{"compound": "Ni₄GeSi₃", "space_group": "R3, #146", "system": "(0001) in-plane biaxial strain of +1%", "method": "DFT (r2SCAN)", "DOS within ~0.2 eV of EF [states/eV per atom]": 0.317, "strain-induced change in total energy [meV atom⁻¹]": 1.892, "mean in-plane normal stress in the tension-positive convention [GPa]": 2.577}
{"compound": "Ba₄FeNiO₈", "space_group": "Pc, #7", "system": "(001) in-plane biaxial strain of +1.5%", "method": "DFT (PBE)", "volume per atom [Å³ per atom]": 17.3}
{"compound": "Fe₂PtMn₉", "space_group": "P4/mmm, #123", "system": "-1.5% axial strain in the [100] direction", "method": "DFT-LDA", "DOS within ~0.4 eV of EF [states/eV per atom]": 1.393, "strain-induced change in total energy [meV atom⁻¹]": 2.447, "longitudinal stress in uniaxial tension (+) or compression (−) [GPa]": -4.777}
{"compound": "CsInCl₂", "space_group": "Cmcm, #63", "method": "PET-MAD-S 1.6 (machine-learned potential)", "volume per atom [Å³ per atom]": 35.6}
{"compound": "NbHf2MoC4", "space_group": "Cmm2", "method": "DFT-LDA", "calculated bandgap [eV]": 0.00}
{"compound": "Tl₁₂NFBr₈", "space_group": "P4/m, #83", "system": "shear strain of +3% between the [001] and [100] directions", "method": "SevenNet-l3i5 (machine-learned potential)", "strain-induced change in total energy [meV atom⁻¹]": 0.534, "shear stress component [GPa]": 0.164}
{"compound": "Pb₂SnTiO₆", "space_group": "P4/mmm, #123", "method": "mBJ", "remark": "doubtful", "me* [m_0]": 0.95}
{"compound": "WCoNiSi₆", "space_group": "P3m1, #156", "method": "MACE-MPA-0 (machine-learned potential)", "bulk modulus [GPa]": 159}
{"compound": "Zr₂NbWC₄", "space_group": "C2/m, #12", "system": "+2.4% axial strain in the [100] direction", "method": "DFT (PBEsol)", "DOS within ~0.2 eV of EF [states/eV per atom]": 0.305, "strain-induced change in total energy [meV atom⁻¹]": 8.811, "longitudinal stress in uniaxial tension (+) or compression (−) [GPa]": 10.42}
{"compound": "Ga2AlBN4", "space_group": "P3m1", "system": "at 8 GPa", "method": "HSE06@PBE", "calculated lowest direct band-gap energy E_dir [eV]": 4.657}
{"compound": "Nb₃WO₈", "space_group": "C2/m, #12", "system": "(001) in-plane biaxial strain of -0.75%", "method": "r2SCAN+D3(BJ)-ATM", "DOS within ~0.4 eV of EF [states/eV per atom]": 0.416}
{"compound": "HfNi₃", "space_group": "R-3m, #166", "method": "DFT (r2SCAN)", "length of lattice vector a [Å]": 5.233, "unit cell dimension c [Å]": 19.09, "ρ_calc [g/cc]": 11.70, "avg. NN distance rNN [Å]": 2.512}
{"compound": "ZrMo₃Fe₃Sn₆", "space_group": "Cmm2, #35", "method": "rSCAN", "magnetic moment [μB/atom]": 0.64}
{"compound": "BaPbNb₂O₆", "space_group": "P4/mmm, #123", "system": "P4/mmm chemical order, 33% hetero-pairs", "method": "DFT (r2SCAN)", "ρ_calc [g/cc]": 7.664, "avg. NN distance rNN [Å]": 2.203}
{"compound": "RhCu", "space_group": "Pmma, #51", "system": "+2.4% axial strain in the [010] direction", "method": "DFT (PBEsol)", "calculated bandgap [eV]": 0.00}
{"compound": "CaHfTa2O8", "space_group": "P2", "method": "MACE-MPA-0 (machine-learned potential)", "minimum optical phonon frequency ω_min at the Γ point (imaginary modes negative) [cm-1]": 88.77}
{"compound": "Nb₃Al₅", "space_group": "Pmmm, #47", "system": "(001) in-plane biaxial strain of +0.75%", "method": "DFT (PBEsol)", "DOS within ~0.2 eV of EF [states/eV per atom]": 0.530, "mean in-plane normal stress in the tension-positive convention [GPa]": 1.546}
{"compound": "Y₂InN₃", "space_group": "I4/mmm, #139", "method": "PET-OMat-S (machine-learned potential)", "volume per atom [Å³ per atom]": 14.3}
{"compound": "tetragonal BaTiO3", "space_group": "P4mm", "system": "+2% biaxial strain in the (110) plane", "method": "MACE-MPA-0+D3(BJ) (machine-learned potential)", "strain-induced change in total energy [meV atom⁻¹]": 8.429, "mean in-plane normal stress in the tension-positive convention [GPa]": 4.923}
{"compound": "tin monophosphide", "space_group": "P6₃/mmc, #194", "system": "wurtzite-type initial configuration", "method": "PET-OMat-S (machine-learned potential)", "volume per atom [Å³ per atom]": 26.4}
{"compound": "Ga2CS", "space_group": "P3m1", "system": "+1% biaxial strain in the (0001) plane", "method": "PET-OMAD-S (machine-learned potential)", "remark": "without LO-TO splitting", "top zone-centre optical mode [cm-1]": 617}
{"compound": "sodium indate", "space_group": "R-3m, #166", "method": "LDA (VWN)", "calculated lowest direct band-gap energy E_dir [eV]": 0.816, "observed": "NaInO2 (rhombohedral delafossite, R-3m): band gap = 3.9 eV (powder, diffuse reflectance spectroscopy)"}
{"compound": "Ru₇Ni₃", "space_group": "Amm2, #38", "system": "(100) in-plane biaxial strain of +0.8%", "method": "PET-OMat-S (machine-learned potential)", "strain-induced change in total energy [meV atom⁻¹]": 2.637, "mean in-plane normal stress in the tension-positive convention [GPa]": 4.003}
{"compound": "LiGdOS", "space_group": "P4/nmm", "system": "-0.5% biaxial strain in the (001) plane", "method": "MACE-MPA-0 (machine-learned potential)", "strain-induced change in total energy [meV atom⁻¹]": 0.459, "mean in-plane normal stress in the tension-positive convention [GPa]": -0.907}
{"compound": "bcc titanium", "method": "DFT (PBE)", "remark": "doubtful: the cell is unstable against strain in DFT", "elastic modulus C11 [GPa]": 94.60, "elastic modulus C12 [GPa]": 114.3, "elastic modulus C44 [GPa]": 40.91}
{"compound": "theta-aluminum(III) oxide", "system": "at 10 gigapascals", "method": "optB88-vdW", "directionally averaged hole effective mass (harmonic mean) [m_0]": 3.485}
{"compound": "rock-salt lead monotelluride", "method": "DFT (PBE)", "Poisson's ratio (Hill)": 0.242, "longitudinal wave velocity of the polycrystalline aggregate [km s⁻¹]": 2.996, "polycrystalline transverse sound velocity [km s⁻¹]": 1.748, "Debye temperature derived from elastic moduli [K]": 175.8, "observed": "Poisson's ratio = 0.256 (isotropic average of measured elastic constants), longitudinal speed of sound = 2900 m/s, or 2.9 km/s (NaCl type), transverse speed of sound = 1610 m/s (rock-salt, ultrasonic), Debye temperature = 176.7 K (rock salt, 0 K, from elastic constants, ultrasonic wave velocity)"}
{"compound": "Y9Sc2InN12", "space_group": "C2/m", "method": "RPBE", "remark": "doubtful", "me* [m_0]": 0.25}
{"compound": "AgSbCl₂I₂", "space_group": "P3m1, #156", "method": "PBE+D3(BJ)", "ΔHf [eV atom⁻¹]": -0.46}
{"compound": "PbSi5Ge4C2", "space_group": "Cm", "method": "SCAN", "DOS within ~0.4 eV of EF [states/eV per atom]": 0.090}
{"compound": "rock-salt scandium monoantimonide", "space_group": "Fm-3m, #225", "method": "DFT-LDA", "length of lattice vector a [Å]": 5.753, "ρ_calc [g/cc]": 5.816, "avg. NN distance rNN [Å]": 2.877, "shortest bond length from Sb to its first coordination sphere [Å]": 2.877, "longest Sb–X distance (X = first-shell neighbor) [Å]": 2.877, "observed": "a = 5.86 Å (rock-salt)"}
{"compound": "Li₃SrGaTe₄", "space_group": "P-43m, #215", "method": "DFT (PBEsol)", "minimum optical phonon frequency ω_min at the Γ point (imaginary modes negative) [cm-1]": 41.34}